At the DFT (PBEsol) level, Nb4Ru2CN in P-3m1 shows an elastic constant C33 of 463.5 GPa, an elastic constant C44 of 64.43 GPa, a νH of 0.346, a polycrystalline longitudinal sound velocity of 6.421 km/s, a shear sound speed (polycrystalline) of 3.112 km/s and a Debye temperature (elastic) of 437.7 K.
According to DFT (r2SCAN), Nb2Mo3 in R-3m has an elastic constant C33 of 302.8 GPa, an elastic constant C44 of 110.2 GPa, a direction-averaged ωp of 6.882 eV, an unscreened plasma energy in the basal plane of 7.068 eV, a free-carrier plasma energy in the c direction of 6.495 eV and a mean ρ0 × λ over crystal directions of 8.371 10⁻¹⁶ Ω m².
According to DFT (PBEsol), Ti2MoCN2 in P3m1 has an elastic constant C33 of 500.2 GPa, an elastic constant C44 of 209.8 GPa, a direction-averaged ωp of 5.856 eV, an unscreened plasma energy in the basal plane of 6.097 eV, a free-carrier plasma energy in the c direction of 5.342 eV and a mean ρ0 × λ over crystal directions of 8.031 10⁻¹⁶ Ω m².
At the DFT (PBEsol) level, MgZnO2 in P3m1 shows an elastic constant C33 of 170.2 GPa, an elastic constant C44 of 42.82 GPa, a νH of 0.355, a polycrystalline longitudinal sound velocity of 6.646 km/s, a shear sound speed (polycrystalline) of 3.150 km/s and a Debye temperature (elastic) of 463.1 K.
At the DFT (PBEsol) level, SnGeO4 in I41/a shows an elastic constant C33 of 217.9 GPa, an elastic constant C44 of 34.53 GPa, a νH of 0.366, a polycrystalline longitudinal sound velocity of 6.240 km/s, a shear sound speed (polycrystalline) of 2.865 km/s and a Debye temperature (elastic) of 440.5 K.
At the DFT (PBEsol) level, sellaite (magnesium fluoride) (pressurized to 3 GPa) shows an elastic constant C33 of 216.6 GPa, an elastic constant C44 of 55.26 GPa and a νH of 0.302. When MgF2 (rutile, P42/mnm) at ambient pressure is measured, the Poisson's ratio is 0.272 (single crystal, 293 K, Hill average from single-crystal constants, ultrasonic pulse). When MgF2 (sellaite, P42/mnm) at ambient pressure is measured, the C33 is 204.7 GPa (single crystal) and the C44 is 56.7 GPa (single crystal).
According to DFT (PBEsol), ruthenium aluminide (RuAl) in R-3m has an elastic constant C33 of 403.6 GPa, an elastic constant C44 of 103.2 GPa, a νH of 0.280, a polycrystalline longitudinal sound velocity of 6.793 km/s, a shear sound speed (polycrystalline) of 3.757 km/s and a Debye temperature (elastic) of 527.7 K. Experimentally, RuAl (Pm-3m) has a Poisson's ratio of 0.28 (polycrystal, experimental column of Table 8).
At the DFT (r2SCAN) level, Hf2ZrCN2 in P-3m1 shows an elastic constant C33 of 477.8 GPa, an elastic constant C44 of 197.1 GPa, a direction-averaged ωp of 7.390 eV, an unscreened plasma energy in the basal plane of 7.520 eV, a free-carrier plasma energy in the c direction of 7.125 eV and a mean ρ0 × λ over crystal directions of 8.915 10⁻¹⁶ Ω m².
At the DFT (PBEsol) level, wurtzite zinc telluride in P63mc shows an elastic constant C33 of 99.99 GPa, an elastic constant C44 of 19.52 GPa, a νH of 0.297, a polycrystalline longitudinal sound velocity of 3.782 km/s, a shear sound speed (polycrystalline) of 2.034 km/s and a Debye temperature (elastic) of 222.8 K. As measured, ZnTe (F-43m) has a Poisson's ratio of 0.3, a longitudinal speed of sound of 3.8 km/s (298 K) and a Debye temperature of 230 K (calorimetric, low-temperature heat capacity).
According to DFT (PBEsol), chalcopyrite CuGaTe2 in I-42d has an elastic constant C33 of 78.86 GPa, an elastic constant C44 of 35.31 GPa, a νH of 0.296, a polycrystalline longitudinal sound velocity of 3.905 km/s, a shear sound speed (polycrystalline) of 2.102 km/s and a Debye temperature (elastic) of 233.4 K. In the lab, it shows a longitudinal speed of sound of 3.817 km/s, a transverse speed of sound of 2.115 km/s (polycrystal, ultrasonic pulse-echo) and a Debye temperature of 182 K (chalcopyrite).
According to DFT (PBEsol), zinc aluminum selenide (ZnAl2Se4) in I-4 has an elastic constant C33 of 65.09 GPa, an elastic constant C44 of 36.29 GPa, a νH of 0.250, a polycrystalline longitudinal sound velocity of 4.190 km/s, a shear sound speed (polycrystalline) of 2.421 km/s and a Debye temperature (elastic) of 279.0 K.
At the DFT (PBEsol) level, BaGaGeH in P3m1 shows an elastic constant C33 of 63.89 GPa, an elastic constant C44 of 43.73 GPa, a νH of 0.187, a polycrystalline longitudinal sound velocity of 4.226 km/s, a shear sound speed (polycrystalline) of 2.621 km/s and a Debye temperature (elastic) of 314.7 K.
At the DFT (PBEsol) level, O3-NaRhO2 in R-3m shows an elastic constant C33 of 163.1 GPa, an elastic constant C44 of 57.85 GPa, a νH of 0.271, a polycrystalline longitudinal sound velocity of 6.057 km/s, a shear sound speed (polycrystalline) of 3.397 km/s and a Debye temperature (elastic) of 509.7 K.
At the DFT (r2SCAN) level, Ta2Re3 in R-3m shows an elastic constant C33 of 515.6 GPa, an elastic constant C44 of 157.3 GPa, a direction-averaged ωp of 6.215 eV, an unscreened plasma energy in the basal plane of 6.213 eV, a free-carrier plasma energy in the c direction of 6.219 eV and a mean ρ0 × λ over crystal directions of 9.211 10⁻¹⁶ Ω m².
According to DFT (r2SCAN), LaMg2Ge2 in P-3m1 has an elastic constant C33 of 88.31 GPa, an elastic constant C44 of 33.26 GPa, a direction-averaged ωp of 4.214 eV, an unscreened plasma energy in the basal plane of 4.251 eV, a free-carrier plasma energy in the c direction of 4.138 eV and a mean ρ0 × λ over crystal directions of 15.87 10⁻¹⁶ Ω m².
At the DFT (PBEsol) level, lead metatantalate (PbTa2O6) in P-31m shows an elastic constant C33 of 98.37 GPa, an elastic constant C44 of 38.56 GPa, a νH of 0.310, a polycrystalline longitudinal sound velocity of 4.393 km/s, a shear sound speed (polycrystalline) of 2.305 km/s and a Debye temperature (elastic) of 315.5 K.